Computed values

DFT-LDA gives the bismuth vanadium sulfide BiVS4 [No. 187] (in the ferromagnetic phase) a net spin moment of 0.04 Bohr magnetons per atom.
PW91 predicts that Sr2ZrMnO6 [P4/mmm] (remark: not the ground state) has a net spin moment of 0.30 Bohr magnetons per atom.
LAK predicts that beta-Fe2PO5 has a net spin moment of 0.00 Bohr magnetons per atom.
PW91 predicts that Cd1 Fe4 P4 S1 [No. 139] has a net spin moment of 0.41 Bohr magnetons per atom.
LAK gives the vanadium tungsten oxide VWO5 [No. 31] a net spin moment of 0.14 Bohr magnetons per atom.
DFT (PBEsol) predicts that VO2 [I41/amd] (at 3 GPa) has a net spin moment of 0.33 Bohr magnetons per atom.
WC gives HfMnGe [P-62m] (remark: doubtful: the result may owe much to the strain of another method's geometry) a net spin moment of 0.52 Bohr magnetons per atom.
WC predicts that Cr2Cl5 [C2/c] has a net spin moment of 1.00 Bohr magnetons per atom.
DFT (PBEsol) predicts that the Ni-Fe compound NiFe [No. 59] (ε_biax = -2% in the (001) plane) has a net spin moment of 1.54 Bohr magnetons per atom. In experiments on unstrained NiFe (alloy, Fm-3m), the saturation moment per atom is 1.64 μB (magnetic induction).
MS2 predicts that a free-standing 2D crystal of FeCl2 (ferrous chloride) has a net spin moment of 1.33 Bohr magnetons per atom.
DFT (PBE) predicts that the Ru-Co compound RuCo5 [No. 164] (ε_biax = -2.4% in the (0001) plane) has a net spin moment of 1.30 Bohr magnetons per atom.
DFT (PBE) gives the ruthenium cobalt silicide RuCo3Si4 [No. 146] ((10-10) biaxial strain, ε∥ = +4.5%, ε⊥ = 0) a net spin moment of 0.13 Bohr magnetons per atom.
DFT (PBE) gives Ti2RuIrO8 [Cmm2] a net spin moment of 0.07 Bohr magnetons per atom.
PW91 predicts that FeNbO4 (iron(III) niobate) [No. 65] (in the ferromagnetic phase) has a net spin moment of 0.81 Bohr magnetons per atom.
LAK gives rock-salt vanadium monoxide (same cell size and shape as VN) a net spin moment of 1.36 Bohr magnetons per atom.
DFT (PBEsol) predicts that the Ta-Co-Cu compound TaCoCu [No. 63] (applied [001]–[010] shear of +3%) has a net spin moment of 0.18 Bohr magnetons per atom.
DFT (PBEsol) gives HfVH3 [Cmcm] a net spin moment of 0.13 Bohr magnetons per atom.
DFT (PBE) gives Bi2CoNiO6 [P4mm] a net spin moment of 0.15 Bohr magnetons per atom.
DFT (PBEsol) gives a free-standing 2D crystal of NiCl2 (nickel chloride) (both in-plane lattice constants changed by +1.2%) a net spin moment of 0.67 Bohr magnetons per atom.
DFT (PBEsol) predicts that the titanium niobium vanadium oxide Ti2NbVO8 [No. 8] (ε_biax = +1% in the (001) plane) has a net spin moment of 0.17 Bohr magnetons per atom.
SCAN gives the Ag-Co-Al compound Ag2CoAl [No. 156] (P = 2.5 GPa) a net spin moment of 0.33 Bohr magnetons per atom.
DFT-LDA gives Cu2NiTi3S8 [R-3m] (-1.6% biaxial strain in the (0001) plane) a net spin moment of 0.00 Bohr magnetons per atom.
PBE+U gives Ruddlesden–Popper potassium tetrafluoronickelate(II) (applied [100]–[001] shear of +4.5%) a net spin moment of 0.00 Bohr magnetons per atom.
PBE+D3(BJ) predicts that Re1 S1 Te1 [No. 187] has a net spin moment of 0.08 Bohr magnetons per atom.
DFT (r2SCAN) gives the Co-Pd-Mn compound Co3PdMn2 [No. 156] a net spin moment of 1.61 Bohr magnetons per atom.
DFT (PBE) gives the chromium titanium nitride CrTiN2 [No. 123] a net spin moment of 0.62 Bohr magnetons per atom.
DFT (PBE) predicts that the Mn-Co-Ni compound Mn2Co3Ni3 [No. 115] has a net spin moment of 1.17 Bohr magnetons per atom.
DFT (PBEsol) gives the sodium lithium iron selenide Na3LiFe4Se8 [No. 1] a net spin moment of 0.00 Bohr magnetons per atom.
DFT (PBEsol) predicts that the Fe-Mn-Pt-Ni compound Fe2MnPt3Ni2 [No. 65] has a net spin moment of 1.43 Bohr magnetons per atom.
DFT (r2SCAN) predicts that the titanium vanadium oxide Ti3VO8 [No. 12] (uniaxial strain ε = +1.5% along [010]) has a net spin moment of 0.08 Bohr magnetons per atom.
DFT (PBEsol) predicts that the bismuth nickel aluminum oxide Bi2NiAlO6 [No. 146] has a net spin moment of 0.10 Bohr magnetons per atom.
DFT-LDA predicts that SrPbRu2O6 [I-42m] has a net spin moment of 0.28 Bohr magnetons per atom.